Computed values

With r²SCAN+SOC, we obtain for cubic Ta2NbRu (Fm-3m, cubic) a volume of 16.6 Å³ per atom.

With PBEsol, we obtain for hexagonal Hf3Co2Au3 (P-62m, hexagonal) a volume of 16.5 Å³ per atom.

With PBEsol, we obtain for Pt2AuTe3 (P-3m1) a volume of 22.7 Å³ per atom.

Calculations on rhombohedral Hg4Sr3ZnO8 (R-3m, rhombohedral) with PBEsol yield a volume of 18.0 Å³ per atom.

With EAM (force field), we obtain for monoclinic Co8Ni3 (C2/m, monoclinic) a volume of 11.1 Å³ per atom.

Calculations on HfTe5 (Cm) with r²SCAN+D3(BJ) yield a volume of 32.4 Å³ per atom. Measurements on HfTe5 (Cmcm) find a volume of 32.95 Å³/atom (diffraction).

With r2SCAN, we obtain for monoclinic Ca2Ti2SnO8 (C2/m, monoclinic) a volume of 13.0 Å³ per atom.

With optPBE-vdW, we obtain for trigonal AgGaP2Se6 (P-31c, trigonal) a volume of 25.0 Å³ per atom. As measured, it has a volume of 23.44 Å³/atom (diffraction).

Calculations on CaP4 (P21/c) with PET-OMAD-S+D3(BJ) (machine-learned potential) yield a volume of 21.5 Å³ per atom.

Calculations on tetragonal Pd2Ag2Al (I4/mmm, tetragonal) with PET-OMAD-S (machine-learned potential) yield a volume of 15.1 Å³ per atom.

With PBEsol, we obtain for triclinic GaPS3Se (P1, triclinic) a volume of 22.9 Å³ per atom.

With GFN1-xTB (tight binding), we obtain for orthorhombic TaMo2WSe8 (Pmm2, orthorhombic) a volume of 19.1 Å³ per atom.

With PET-MAD-S 1.6 (machine-learned potential), we obtain for orthorhombic TiNb5Ge2 (Amm2, orthorhombic) a volume of 17.0 Å³ per atom.

With PBEsol, we obtain for tetragonal RuPt3 (P4/mmm, tetragonal) a volume of 14.6 Å³ per atom.

Calculations on tetragonal ScHfP2 (I41/amd, tetragonal) with PET-OMat-S (machine-learned potential) yield a volume of 18.2 Å³ per atom.

Calculations on monoclinic Zr2Ti3Ge4 (P21/c, monoclinic) with PET-OMat-S (machine-learned potential) yield a volume of 17.2 Å³ per atom.

Calculations on trigonal RhPCl2 (P3m1, trigonal) with r²SCAN+D3(BJ) yield a volume of 19.7 Å³ per atom.

Calculations on In4GaP4Sb (Imm2) with SevenNet-0 (machine-learned potential) yield a volume of 27.0 Å³ per atom.

Calculations on Au8Ag2InGa (C2/m) with HSE06 yield a volume of 17.7 Å³ per atom.

With MACE-MPA-0 (machine-learned potential), we obtain for C54 TiGe2 (Fddd, orthorhombic) a volume of 16.0 Å³ per atom. In the lab, it shows a volume of 15.97 Å³/atom (diffraction).

With PBEsol, we obtain for hexagonal NbCrGaC (P63mc, hexagonal) a volume of 12.5 Å³ per atom.

With r2SCAN, we obtain for Cu2HgGeTe2S2 (Pmn21) a volume of 24.2 Å³ per atom.

With MACE-MPA-0 (machine-learned potential), we obtain for rhombohedral Hf2Zr2V3Fe3W2 (R3m, rhombohedral) a volume of 16.2 Å³ per atom.

With r2SCAN, we obtain for Ta4Os3Ru (C2) a volume of 16.1 Å³ per atom.

With r2SCAN, we obtain for Rh2Sn (Pnma) a volume of 15.7 Å³ per atom. In experiments on it, the volume is 15.94 Å³/atom (diffraction).

Calculations on LaIrGe (P63/mmc) with r2SCAN yield a volume of 22.5 Å³ per atom.

With r2SCAN, we obtain for monoclinic Cs3BP2 (C2/c, monoclinic) a volume of 37.4 Å³ per atom. Experimentally, it has a volume of 36.78 Å³/atom (diffraction).

With r2SCAN, we obtain for monoclinic Ba2Cu4Zn5 (C2/m, monoclinic) a volume of 20.2 Å³ per atom.

Calculations on K2NiF4-type Ba2ZrO4 with SevenNet-l3i5 (machine-learned potential) yield a volume of 17.5 Å³ per atom. Measurements on Ba2ZrO4 (I4/mmm) find a volume of 17.16 Å³/atom (diffraction).

With r²SCAN-L, we obtain for trigonal Mg6SeS2Te3 (P31m, trigonal) a volume of 28.0 Å³ per atom.

With PET-OMAD-S (machine-learned potential), we obtain for rhombohedral LaAu4AgGa2 (R-3m, rhombohedral) a volume of 19.5 Å³ per atom.

Calculations on AgTeF6 (Fm-3m) with PET-MAD-S 1.6 (machine-learned potential) yield a volume of 20.1 Å³ per atom.